Calculated properties

According to Stillinger-Weber (force field), CdHgSe2 in P3m1 (-1.2% uniaxial strain along [1-100]) (remark: without LO-TO splitting) has a highest zone-center phonon frequency of 250 cm⁻¹. At the PET-OMAD-S (machine-learned potential) level, ordered Zr0.5Ti0.5Si2 in F222 (+2.4% biaxial strain in the (001) plane) shows a volume of 16 Å³ per atom. According to DFT (LDA), ordered AlP0.2As0.8 in I-4 (remark: doubtful) has a mean electron effective mass of 0.31 electron masses. When O4PSc (I41/amd) is measured, a = 6.574, c = 5.791 Å (zircon) and the density is 3.7 g/cm³ (tetragonal). According to DFT-PBE, zircon-type O4PSc has a lattice constant a of 6.670 Å, a lattice constant c of 5.830 Å, a density of 3.584 g/cm³, a mean distance to the nearest neighbour of 1.658 Å, a shortest distance from Sc to its first shell of neighbours of 2.190 Å and a longest distance from Sc to its first shell of neighbours of 2.268 Å. According to DFT-PBE, Mn3Co3AsP2 in P-62m has a density of states at the Fermi level of 0.489 states/eV per atom, a spin polarisation near the Fermi level of -47.29 % and a largest spin moment on one atom of 2.843 μB. In the lab, LaOCl (P4/nmm) shows a volume of 19.46 Å³/atom (diffraction). According to DFT-PBEsol, tetragonal LaOCl in P4/nmm has a volume of 19 Å³ per atom. According to SevenNet-0 (machine-learned potential), Ni2PdPt in C2/m has a bulk modulus of 207 GPa. At the DFT-PBEsol level, Hf2NbO8Zr in Amm2 (+1% biaxial strain in the (010) plane, other dimensions held) shows a mean distance to the nearest neighbour of 2.051 Å, a shortest distance from Nb to its first shell of neighbours of 2.025 Å and a longest distance from Nb to its first shell of neighbours of 2.378 Å. According to DFT-PBEsol, Al2As2BiGa in P3m1 has an elastic constant C33 of 117.6 GPa, an elastic constant C44 of 26.84 GPa, a Poisson's ratio (Hill average) of 0.278, a longitudinal speed of sound in a polycrystal of 4.339 km/s, a transverse speed of sound in a polycrystal of 2.405 km/s and an elastic Debye temperature of 270.5 K. At the RPBE level, ordered Hf0.25Zr0.75O2 in Pmm2 (-0.8% uniaxial strain along [010]) shows a mean electron effective mass of 0.83 electron masses. At the PBE0@PBE level, As2B3Sb in Imm2 (Imm2 order) shows a calculated band gap of 2.0 eV. According to HSE06@PBE, BaHfO6PbZr in Pmmm (+2% uniaxial strain along [010]) has a calculated smallest direct gap of 4.828 eV.